Computed values

## TaTiIr6 (P-6m2)
OFR2 results
density of states within about 0.2 eV of the Fermi energy: 0.620 states/eV per atom

## Pd3In (Pm-3m), +3.6% biaxial strain in the (110) plane
HSE12 results
density of states within about 0.2 eV of the Fermi energy: 0.309 states/eV per atom
avg. Fermi velocity vF: 8.159 10⁵ m/s

## W2ReSSe5 (Cm)
vdW-DF results
density of states within about 0.2 eV of the Fermi energy: 0.458 states/eV per atom

## TiCo2Al5 (I4/mmm)
BEEF-vdW results
density of states within about 0.2 eV of the Fermi energy: 0.547 states/eV per atom

## PdAu6 (R-3m)
r2SCAN results
density of states within about 0.2 eV of the Fermi energy: 0.282 states/eV per atom

## Ti3Co5 (Cmmm)
r2SCAN results
density of states within about 0.2 eV of the Fermi energy: 0.540 states/eV per atom
spin polarization P close to the Fermi level: 5.26 %
max. atomic spin moment ms: 1.219 Bohr magnetons

## ZrPtSi3 (P2/m), on the lattice of ZrNiSi3
r2SCAN results
density of states within about 0.2 eV of the Fermi energy: 0.201 states/eV per atom

## B2 TiAu
LDA results
density of states within about 0.2 eV of the Fermi energy: 1.689 states/eV per atom
avg. Fermi velocity vF: 2.744 10⁵ m/s
max. atomic spin moment ms: 0.000 Bohr magnetons
measured: TiAu (orthorhombic Pmma): ordered moment = 0.15 μB (for Ti, neutron diffraction)

## SrPtAg4 (P-6m2)
LDA results
density of states within about 0.2 eV of the Fermi energy: 0.297 states/eV per atom

## TiAg6Al (Pmm2)
MGGAC results
density of states within about 0.2 eV of the Fermi energy: 0.409 states/eV per atom
spin polarization P close to the Fermi level: 22.88 %
max. atomic spin moment ms: 0.774 Bohr magnetons

## Zr3O (P6_322), +3% biaxial strain in the (11-20) plane
HSE06 results
density of states within about 0.2 eV of the Fermi energy: 0.470 states/eV per atom

## RhCu4Al5 (C2/m), +1.5% biaxial strain in the (010) plane
HSE06 results
density of states within about 0.2 eV of the Fermi energy: 0.234 states/eV per atom
strain-induced change in total energy: 4.908 meV atom⁻¹
average of the two in-plane principal stresses (tension taken as positive): 3.608 GPa

## Hf3Ti3CoSeS (P-6)
PBEsol results
density of states within about 0.2 eV of the Fermi energy: 0.612 states/eV per atom

## DyNb2Al4 (I4/mmm)
PBEsol results
density of states within about 0.2 eV of the Fermi energy: 1.524 states/eV per atom
spin polarization P close to the Fermi level: -59.95 %
max. atomic spin moment ms: 4.782 Bohr magnetons

## ordered BaSi0.25Ge0.75 (Cm)
PBEsol results
density of states within about 0.2 eV of the Fermi energy: 0.354 states/eV per atom
polycrystalline shear modulus in the Voigt-Reuss-Hill approximation: 18.96 GPa
VRH-averaged elastic modulus E: 47.90 GPa
ν_VRH: 0.263
longitudinal sound speed in the polycrystalline material: 3.338 km s⁻¹
aggregate shear-wave velocity VS: 1.892 km s⁻¹

## Ti3Sn (Cmcm)
revTPSS results
density of states within about 0.2 eV of the Fermi energy: 0.940 states/eV per atom

## FeCu4S5 (I-4)
r2SCAN results
density of states within about 0.2 eV of the Fermi energy: 0.676 states/eV per atom
spin polarization P close to the Fermi level: 27.70 %

## YFeIn (C2/m)
r2SCAN+rVV10 results
density of states within about 0.2 eV of the Fermi energy: 0.668 states/eV per atom
spin polarization P close to the Fermi level: -20.86 %
max. atomic spin moment ms: 2.442 Bohr magnetons

## Nb5WCo4 (P4/mmm), +0.75% uniaxial strain along [001]
HSE06 results
density of states within about 0.2 eV of the Fermi energy: 0.679 states/eV per atom
strain-induced change in total energy: 0.908 meV atom⁻¹
applied uniaxial stress (σ > 0 for tension): 2.532 GPa

## Ta3B4 (Immm), +1.2% biaxial strain in the (001) plane
SCAN+rVV10 results
density of states within about 0.2 eV of the Fermi energy: 0.262 states/eV per atom
strain-induced change in total energy: 5.829 meV atom⁻¹
average of the two in-plane principal stresses (tension taken as positive): 7.451 GPa

## ScRh5Sb (P4/mmm), on the lattice of ScPd5Sb
PBEsol results
density of states within about 0.2 eV of the Fermi energy: 1.117 states/eV per atom

## Sc4As2SbSe (P2/m), +3.6% biaxial strain in the (001) plane
PBEsol results
density of states within about 0.2 eV of the Fermi energy: 0.314 states/eV per atom
strain-induced change in total energy: 23.10 meV atom⁻¹
average of the two in-plane principal stresses (tension taken as positive): 4.804 GPa

## fcc Rh, +2.4% uniaxial strain along [111]
revTPSS results
density of states within about 0.2 eV of the Fermi energy: 1.317 states/eV per atom
avg. Fermi velocity vF: 5.998 10⁵ m/s
strain-induced change in total energy: 12.44 meV atom⁻¹
applied uniaxial stress (σ > 0 for tension): 11.85 GPa

## Ir3Al (I4/mcm)
PBEsol results
density of states within about 0.2 eV of the Fermi energy: 0.781 states/eV per atom

## ZrNbC2 (P-6m2), at 5 GPa
HSE06 results
density of states within about 0.2 eV of the Fermi energy: 0.397 states/eV per atom
avg. Fermi velocity vF: 5.847 10⁵ m/s

## Ti2N2Se (P-3m1)
HSE06 results
density of states within about 0.2 eV of the Fermi energy: 0.053 states/eV per atom
polycrystalline shear modulus in the Voigt-Reuss-Hill approximation: 85.15 GPa
VRH-averaged elastic modulus E: 219.4 GPa
elastic constant C11: 284.3 GPa
elastic constant C12: 137.7 GPa
elastic constant C13: 106.9 GPa

## Sn2ZrSe4Te2 (P-3m1)
LDA results
density of states within about 0.2 eV of the Fermi energy: 0.256 states/eV per atom

## MnPdNiGa (I-4m2), +2% biaxial strain in the (001) plane
SCAN results
density of states within about 0.2 eV of the Fermi energy: 0.374 states/eV per atom
avg. Fermi velocity vF: 6.715 10⁵ m/s
spin polarization P close to the Fermi level: 1.17 %
max. atomic spin moment ms: 3.849 Bohr magnetons

## TaNi7 (Fm-3m), -3% uniaxial strain along [110]
r2SCAN results
density of states within about 0.2 eV of the Fermi energy: 0.839 states/eV per atom

## La6SiPb2 (Amm2)
LAK results
density of states within about 0.2 eV of the Fermi energy: 0.783 states/eV per atom

## Ti3Mo4 (I4/mmm), +1.6% biaxial strain in the (001) plane, other dimensions held
HSE06 results
density of states within about 0.2 eV of the Fermi energy: 0.732 states/eV per atom
strain-induced change in total energy: 11.17 meV atom⁻¹
average of the two in-plane principal stresses (tension taken as positive): 6.957 GPa

## W2TiS2Se4 (P3m1), -2.4% uniaxial strain along [11-20]
rev-vdW-DF2 results
density of states within about 0.2 eV of the Fermi energy: 0.261 states/eV per atom
strain-induced change in total energy: 6.392 meV atom⁻¹
applied uniaxial stress (σ > 0 for tension): -4.217 GPa